DFT results

Task: estimate the PBEsol result for Y3Sc3CuSi2 in P-62m.
Answer: lowest zone-centre optic mode frequency (negative when imaginary) 102.7 1/cm

Q: What does HSE06 give for the titanium tungsten carbide TiWC2 in R3m?
A: The calculated Eg is 0.00 eV.

Q: What does MS1 give for PrMn2SiGe in Cmcm (remark: doubtful: it includes the strain energy of another functional's geometry)?
A: The formation energy per atom is -0.52 eV atom⁻¹.

Q: What does PBEsol give for CaCrMnP2 in I-4m2?
A: The lattice parameter along the a axis is 3.824 Å, the unit cell dimension c is 10.06 Å, the density is 4.718 g/cc and the nearest-neighbor distance averaged over all atoms is 2.419 Å.

Task: estimate the PET-OMAD-S (machine-learned potential) result for thortveitite-type yttrium disilicate ((100)-plane biaxial strain: +0.75%).
Answer: total energy per atom referenced to zero strain 0.803 meV/atom and half-trace of the in-plane stress tensor (compression negative) 1.347 GPa

Q: What does r²SCAN give for the barium iron rhodium phosphide BaFeRhP2 in I-4m2 (ε_[001] = +0.5%, uniaxial) (remark: without LO-TO splitting)?
A: The maximum zone-center phonon frequency (no LO-TO splitting) is 400 1/cm.

Q: What does r2SCAN+rVV10 give for BaGe2Br6 in C2/m?
A: The density is 4.230 g/cc, the nearest-neighbor distance averaged over all atoms is 2.837 Å, the lattice parameter along the a axis is 17.02 Å, the cell parameter along the b axis is 4.275 Å, the unit cell dimension c is 8.254 Å and the interaxial angle β in the conventional cell is 95.22 °.

Task: estimate the TM result for Zr2AgIn in Pmm2.
Answer: density of states within about 0.2 eV of the Fermi energy 0.816 states/eV per atom and average Fermi velocity 2.828 10⁵ m/s

Task: estimate the PBEsol result for the yttrium cobalt boride YCo2B2 in Fddd.
Answer: lowest zone-centre optic mode frequency (negative when imaginary) 118.0 1/cm, e-ph coupling constant 0.428 and 300 K electron mean free path 4.248 nm

Task: estimate the r2SCAN+D3(BJ) result for Sn2S2SeTe in P3m1 (ε_[1-100] = -1%, uniaxial) (remark: without LO-TO splitting).
Answer: maximum zone-center phonon frequency (no LO-TO splitting) 318 1/cm

Q: What does HSE06 give for MgCd4Se2Te3 in R3m (external pressure of 2 GPa)?
A: The V/N is 31.0 Å3/atom.

Task: estimate the PBEsol result for NaAlSnTe3Se in P1.
Answer: bulk elastic modulus 15 GPa

Task: estimate the PBE0 result for the aluminum indium phosphide AlIn3P4 in P-43m.
Answer: calculated Eg 2.71 eV
Measurements on AlIn3P4 (alloy, P63mc) find a band gap of 2.05 eV (nanostructure, 300 K, cathodoluminescence).

Q: What does r²SCAN give for GaAl3BP5 in R3m (+1% biaxial strain in the (0001) plane)?
A: The lattice parameter along the a axis is 3.787 Å, the unit cell dimension c is 46.03 Å, the density is 2.756 g/cc, the nearest-neighbor distance averaged over all atoms is 2.256 Å, the minimum distance from P to its nearest neighbors is 1.956 Å and the maximum distance from P to its first-shell neighbors is 2.371 Å.

Q: What does LDA give for the strontium cadmium iodide Sr2CdI6 in P-31m (remark: without LO-TO splitting)?
A: The maximum zone-center phonon frequency (no LO-TO splitting) is 150 1/cm.

Q: What does MACE-MPA-0 (machine-learned potential) give for the lithium magnesium aluminum oxide LiMg2AlO4 in I-42m (remark: without LO-TO splitting)?
A: The maximum zone-center phonon frequency (no LO-TO splitting) is 661 1/cm.

Task: estimate the DD-r2SCANH result for the cesium palladium fluoride Cs2PdF6 in P-3m1.
Answer: calculated Eg 7.25 eV

Q: What does HSE12+SOC give for Y6AlGaN2 in Fm-3m?
A: The V/N is 21.3 Å3/atom.

Task: estimate the r2SCAN+D4+SOC result for BiSBr in P21/m (+1.6% biaxial strain in the (100) plane).
Answer: V/N 30.7 Å3/atom
Experiment gives unstrained BiSBr (Pnma) a volume of 26.00 Å³/atom (diffraction).

Task: estimate the r²SCAN result for GaSiCN in P3m1 (remark: without LO-TO splitting).
Answer: maximum zone-center phonon frequency (no LO-TO splitting) 797 1/cm

Q: What does MS-B86bl give for the calcium thallium nitride CaTlN in P4/nmm?
A: The density of states within about 0.2 eV of the Fermi energy is 0.140 states/eV per atom.

Q: What does HSE06 give for Ge5SSe4 in C2/m?
A: The calculated Eg^dir is 0.167 eV.

Task: estimate the r²SCAN result for bct silicon in I4/mmm (ε_[001] = -0.75%, uniaxial).
Answer: total energy per atom referenced to zero strain 0.691 meV/atom and uniaxial stress (+ tensile, − compressive) -1.393 GPa

Task: estimate the PET-OMAD-S (machine-learned potential) result for GaAlAsSb in Pmc2_1.
Answer: formation energy per atom -0.22 eV atom⁻¹